How well do first-principles methods describe Ba3AlP3 (Cmce)?

### Volume
| source | value | notes |
|---|---|---|
| r²SCAN | 30.69 Å³/atom | calculated |
| r2SCAN+rVV10 | 30.25 Å³/atom | calculated |
| expt. | 30.23 Å³/atom | 200 K, diffraction |